First-principles data

trigonal Se (under 1 GPa pressure) was studied in r2SCAN, where its volume equals 26.8 A^3/atom. Experimentally, Se (P3121) at ambient pressure has a volume of 27.26 Å³/atom (diffraction).

D019 GaTi3 ([11-20] axis strained uniaxially by -1.5%) was studied in PET-MAD-S 1.6+D3(BJ) (machine-learned potential), where its volume equals 15.8 A^3/atom. Experiment gives unstrained GaTi3 (P63/mmc) a volume of 16.54 Å³/atom (diffraction).

Within PBE, HfO8Si3 (P2) ((001) plane strained biaxially by -1.5%) is found to have a volume of 8.7 A^3/atom.

Cu2S4SnTl2 (Ibam) was studied in PET-OMat-S (machine-learned potential), where its volume equals 23.5 A^3/atom. Experimentally, it has a volume of 22.58 Å³/atom (175 K, diffraction).

CsCNS (Pnma) (+1% biaxial strain in the (001) plane) was studied in PBEsol, where its volume equals 25.8 A^3/atom. When unstrained CsCNS (Pnma) is measured, the volume is 26.31 Å³/atom (diffraction).

SiC (Pmm2) was studied in PBEsol, where its volume equals 10.5 A^3/atom. Measurements on SiC (R3m) find a volume of 10.36 Å³/atom (diffraction).

As2In3P (P3m1) was studied in GFN1-xTB (tight binding), where its volume equals 27.5 A^3/atom.

NbO6Pb2Sc (Pmm2) was studied in PBEsol, where its volume equals 13.7 A^3/atom.

GaN was studied in PBEsol, where its volume equals 11.4 A^3/atom. Experimentally, it has a volume of 11.52 Å³/atom (diffraction).

hcp Sc (P6_3/mmc) ((10-10) plane strained biaxially by +0.75%) was studied in r2SCAN, where its volume equals 25.2 A^3/atom. Measurements on unstrained Sc (P63/mmc) find a volume of 24.81 Å³/atom (diffraction).

Within PET-OMat-S (machine-learned potential), α-MnTe (P63/mmc) (-1% biaxial strain in the (0001) plane) (remark: doubtful: it relaxed to a cell whose proportions differ from the given one's by over 8%) is found to have a volume of 23.1 A^3/atom. When unstrained MnTe (P63/mmc) is measured, the volume is 25.20 Å³/atom (diffraction).

Within PBEsol, RbN2 (I4/mmm) is found to have a volume of 20.9 A^3/atom.

C3HfMoTa (C2) was studied in vdW-DF-cx, where its volume equals 11.2 A^3/atom.

Ga5BP6 (Cm) was studied in PET-MAD-S 1.6 (machine-learned potential), where its volume equals 18.5 A^3/atom.

Within PBE, BaHf2O6Sr (P4/mmm) ((001) plane strained biaxially by -2%) is found to have a volume of 14.0 A^3/atom.

Within PBEsol, NiAuSn6Bi2 (P2) is found to have a volume of 24.6 A^3/atom.